Computed values

When La6Zn4O13 (space group No. 46) is calculated with r²SCAN+U, the volume is 14 Å³/atom.
We ran DFT (r2SCAN) on Th3HfO8 (space group Pm-3m) and found that its volume is 14 Å³/atom.
When La3Pt3Bi4 (space group No. 220) is calculated with r²SCAN+rVV10, the volume is 26 Å³/atom.
We ran DFT (r2SCAN) on TiO2 (space group No. 60) and found that its volume is 10 Å³/atom. When TiO2 (P42/mnm) is measured, the volume is 10.41 Å³/atom (diffraction).
When Ti3Ta4Ni19Te2 (space group P-4m2) is calculated with DFT (r2SCAN), the volume is 14 Å³/atom.
We ran DFT (r2SCAN) on Mn2FeSn3 (space group No. 65) and found that its volume is 19 Å³/atom.
When Hf2V2C3As (space group P63/mmc) is calculated with DFT-PBEsol, the volume is 12 Å³/atom.
We ran r²SCAN+rVV10 on Cs2MgSnSe4 (space group No. 121) and found that its volume is 32 Å³/atom.
We ran r²SCAN+rVV10 on Ca2SbN3 (space group No. 12) and found that its volume is 13 Å³/atom.
When CsY4TaO9 (space group P21/m) is calculated with r²SCAN+rVV10, the volume is 15 Å³/atom.
We ran r²SCAN+rVV10 on K4AgBiTe (space group No. 160) and found that its volume is 43 Å³/atom.
We ran DFT (r2SCAN) on Sc7O6N2 (space group No. 63) and found that its volume is 11 Å³/atom.
When Cs6Ag3Ta2SbTe12 (space group No. 70) is calculated with r²SCAN+rVV10, the volume is 40 Å³/atom.
When BaZrN2 (space group No. 33) is calculated with DFT (r2SCAN), the volume is 20 Å³/atom.
We ran DFT (r2SCAN) on ZnSc3N2 (space group No. 194) and found that its volume is 14 Å³/atom.
We ran r²SCAN+rVV10 on Sn(SO4)F2 (space group No. 85) and found that its volume is 17 Å³/atom.